DFT results

Compound; Symmetry; System; Method; Remark; Result; expt.
α-Mg3Bi2; P-3m1; -; PBE0; -; E_f -0.34 eV per atom; formation enthalpy = -36.5 kcal/mol
Ba3P3O10Cl; #29; on the r2SCAN structure; HSE06; -; computed Eg (direct) 7.04 eV; -
ZrIrSn; #190; -; r²SCAN; -; energy required to separate the solid into free neutral atoms 6.19 eV per atom; -
cubic perovskite TlMnCl3; -; -; AM05; -; Mn spin moment 4.19 μ_B; TlMnCl3 (phase not stated): ordered moment = 4.7 μB (for Mn, 4.2 K, neutron diffraction)
W18O49; P2/m; -; optB86b-vdW; -; net magnetic moment μ 0.00 μ_B/atom; -
BiCdO2Cl; #11; -; r2SCANh; -; E_f -1.37 eV per atom; -
blythite (Mn5Si3O12); -; -; HSE06+D3; D3 may have made this false; computed Eg (direct) 2.91 eV; -
γ'-MoC; P63/mmc; -; optB86b-vdW; -; E_f 0.00 eV per atom; MoC (phase not stated): formation enthalpy = -2 kcal/mol (298 K)
natalyite (NaVSi2O6); -; -; PBE0; -; "unit cell dimension a 9.665 Å; cell parameter along the b axis 8.721 Å; c lattice constant 5.312 Å; β 106.92 deg"; a = 9.634, b = 8.741, c = 5.296 Å (on the paper's own axes)
CrF2; #14; -; r²SCAN; -; E_f -2.71 eV per atom; formation enthalpy = -778 kJ/mol, or -2.69 eV/atom (298 K)
CuCrO2; #166; -; BEEF-vdW; -; Cr spin moment 2.42 μ_B; ordered moment = 2.8 μB (single crystal, for Cr, 5 K, neutron diffraction)
LaB6; #221; -; HSEsol; -; unit cell dimension a 4.123 Å; a = 4.154 Å (CaB6 type)
scheelite LiGdF4; -; -; r2SCAN+D3; -; volume per atom 12.2 Å3/atom; -
tolbachite (CuCl2); -; -; vdW-DF2; -; "unit cell dimension a 7.452 Å; cell parameter along the b axis 3.406 Å; c lattice constant 6.954 Å; β 124.14 deg"; a = 6.897, b = 3.296, c = 6.816 Å (monoclinic layered, 293 K, x-ray powder diffraction, on the paper's own axes)
ZnAs; Pbca; -; HSE06; -; computed band-gap energy 0.90 eV; band gap = 0.9 eV (diffuse reflectance)
spinel FeCr2S4; #227; -; rev-vdW-DF2; -; "longitudinal sound velocity 5.83 km/s; transverse elastic wave velocity 3.12 km/s; TD 404 K"; Debye temperature = 250 K (cubic spinel, Moessbauer Debye temperature, Moessbauer spectroscopy)